Calculated properties

* AsIn3PSb (space group P3m1): DFT-r2SCAN lowest Γ-point phonon frequency excluding acoustic modes (imaginary reported as negative) 34.85 cm-1
* La2O2Te (space group I4/mmm), using the Gd2O2Te cell parameters: DFT-PBEsol lowest Γ-point phonon frequency excluding acoustic modes (imaginary reported as negative) 115.6 cm-1
* ordered Al0.5Ga0.5N (space group P4/mmm): DFT-PBEsol lowest Γ-point phonon frequency excluding acoustic modes (imaginary reported as negative) 223.4 cm-1, relative permittivity ε_r (electronic contribution, averaged over directions) 6.497 [measured: Al0.5Ga0.5N (alloy, P63mc): electronic permittivity 4.4 (film, in the basal plane, infrared ellipsometry)]
* WMoS2Se2 (space group P-6m2), at 4 GPa: GFN1-xTB (tight binding) lowest Γ-point phonon frequency excluding acoustic modes (imaginary reported as negative) 37.20 cm-1